Cu3Sn (Pmmn): calculated and measured properties

Density: calculated: BEEF-vdW 8.55 g/cm³; DFT-PBE 8.766 g/cm³; optB88-vdW 8.71 g/cm³ | experiment: 8.9 g/cm³ (orthorhombic Cu3Ti type)
Volume: calculated: BLYP 15.71 Å³/atom; BEEF-vdW 15.02 Å³/atom; PET-MAD-S 1.6 (machine-learned potential) 14.02 Å³/atom; DFT-PBEsol 14.03 Å³/atom; SevenNet-l3i5 (machine-learned potential) 14.42 Å³/atom; optB88-vdW 14.74 Å³/atom; MACE-MPA-0 (machine-learned potential) 14.43 Å³/atom; DFT-PBE 14.63 Å³/atom; rSCAN 14.04 Å³/atom; DFT (LDA) 13.34 Å³/atom; PET-OMat-S (machine-learned potential) 14.47 Å³/atom | experiment: 14.05 Å³/atom (diffraction)
Formation energy: calculated: DFT-PBEsol 0.015 eV/atom; BEEF-vdW 0.011 eV/atom; MACE-MPA-0 (machine-learned potential) 0.005 eV/atom; DFT-PBE 0.005 eV/atom; optB88-vdW 0.029 eV/atom | experiment: -32.8 kJ/mol, or -0.085 eV/atom (formation enthalpy, orthorhombic Cu3Ti type)